First-principles data

- In2TeSe in P63mc: HSE06+D3 volume 33.3 Å^3/atom
- C6HBr2N3O6 in C2: rVV10 volume 13.8 Å^3/atom; vs experiment: volume = 14.61 Å³/atom (296 K, diffraction)
- HfTi2Fe3Rh3Ga3 in Imm2: GGA-PBEsol volume 13.3 Å^3/atom
- FeNi9Cu2 in P4/mmm: EAM (force field) volume 11.1 Å^3/atom
- VZrCN in P4mm: optB88-vdW volume 11.0 Å^3/atom
- BaNa2HfSe4 in I-42m: GGA-PBEsol volume 29.2 Å^3/atom
- NaYO2 in R-3m: r²SCAN volume 13.7 Å^3/atom; vs experiment: NaYO2 (C2/c): volume = 13.62 Å³/atom (diffraction)
- Mo2VReS8 in Imm2, -1.2% biaxial strain in the (010) plane: rev-vdW-DF2 volume 17.2 Å^3/atom
- cubic PbHfO3: DFT-LDA volume 13.6 Å^3/atom; vs experiment: PbHfO3 (Pbam): volume = 14.12 Å³/atom (diffraction)
- BaMoPO6 in P312: r²SCAN volume 13.7 Å^3/atom
- Fe4CoSn2 in R-3m: GGA-PBEsol volume 13.4 Å^3/atom
- Pb2ZnSnTe4 in P4/mmm, at 0.5 GPa: SOGGA volume 29.6 Å^3/atom
- WRu in Pm-3m: PET-OMat-S (machine-learned potential) volume 15.2 Å^3/atom
- Mo7Co6 in R-3m: r2SCAN+rVV10 volume 12.8 Å^3/atom
- Mo4S3SeTe4 in P3m1, -1.5% biaxial strain in the (0001) plane: rev-vdW-DF2 volume 21.1 Å^3/atom
- Ba2Cu2Te2Se in C2/m: PET-OMat-S (machine-learned potential) volume 33.7 Å^3/atom